First-principles data

When tetragonal Ag3VO4 (silver orthovanadate) [I-42m] is calculated with HSE06, the theoretical band gap is 2.09 eV.

When HfSn15Te16 [R-3m] is calculated with r²SCAN+rVV10, the theoretical band gap is 0.00 eV.

We ran HSE06 on monoclinic Ag4BeGe2S7 [Cc] and found that its theoretical band gap is 2.03 eV.

We ran r²SCAN+U on monoclinic B2CoCu2O6 [P2_1/c] and found that its theoretical band gap is 1.36 eV.

In experiments on CdK6Te4 (P63mc), the band gap is 2.51 eV (powder, optical). We ran HSE06 on hexagonal CdK6Te4 [P6_3mc] and found that its theoretical band gap is 2.38 eV.

We ran DD-RSH-CAM with spin-orbit coupling on tetragonal CdGe2P4Zn [I-4] and found that its theoretical band gap is 1.90 eV.

We ran r2SCAN on Ag2CdSiTe4 [I-42m] and found that its theoretical band gap is 0.64 eV.

When BaTm2Se4 [Pnma] is calculated with r²SCAN+rVV10 (remark: 4f levels left out), the theoretical band gap is 1.68 eV.

We ran r²SCAN+rVV10 on tetragonal Sn3SrTe4 [P4/mmm] and found that its theoretical band gap is 0.37 eV.

We ran HSE06+D3 on trigonal GeInS3 [P-31m] and found that its theoretical band gap is 1.92 eV.

We ran HSE06 on monoclinic As3In5S3 [Cm] and found that its theoretical band gap is 1.44 eV.

We ran r2SCAN on triclinic Ba8Ga16O41Sr8 [P1] (nonmagnetic calculation) and found that its theoretical band gap is 3.21 eV.